When Hf4CoAg in P4/mmm is calculated with PBEsol+DMFT, the largest long-lived d-shell local moment in the paramagnetic state is 0.523 μB, the largest instantaneous d-electron local moment is 1.503 μB and the quasiparticle mass renormalization is 1.489. We ran CAM-B3LYP on half-Heusler CoVGe and found that its mean atomic volume is 13.4 A^3/atom. We ran r2SCAN on Zr2AlN in R-3m and found that its mean atomic volume is 16.4 A^3/atom. We ran HSE06 on WScN3 in #11 (in the unit cell of YWN3) and found that its calculated min. direct gap is 2.378 eV. When MgMoN2 in P63/mmc is calculated with LDA, the mean atomic volume is 9.3 A^3/atom. When it is measured, the volume is 9.68 Å³/atom (298 K, diffraction). When HgBaO2 in #194 is calculated with DD-RSH-CAM, the calculated min. direct gap is 5.503 eV. We ran r²SCAN+D3(BJ) on AuYSTe in #166 and found that its minimum optical phonon frequency ω_min at the Γ point (imaginary modes negative) is -40.47 cm-1, its average high-frequency dielectric constant is 10.39 and its orientationally averaged refractive index in the long-wavelength limit is 3.224. We ran PET-OMat-S+D3(BJ) (machine-learned potential) on ZrSHCl in #160 (+1.2% strain applied along the [1-100] axis) and found that its mean atomic volume is 16.7 A^3/atom. When Nb2N (diniobium nitride) in #136 is calculated with HISS, the mean atomic volume is 13.4 A^3/atom. When HfCs2Cl4Br2 in #12 (biaxially strained by +1% in the (100) plane) is calculated with r2SCAN, the largest Br–ligand distance in the first coordination shell is 2.626 Å and the lattice strain Δd/d0 of the (100) planes is -0.528 %. When PdPt5 in #65 (sheared by +4.5% between the [001] and [100] axes) is calculated with PET-MAD-S 1.6 (machine-learned potential) (remark: without LO-TO splitting), the top zone-centre optical mode is 197 cm-1. We ran r²SCAN+rVV10 on AuNiTe in #216 and found that its mean density of states in a window of roughly ±0.2 eV centred on EF is 0.490 states/eV per atom and its average electron speed at the Fermi level is 6.513 10⁵ m/s.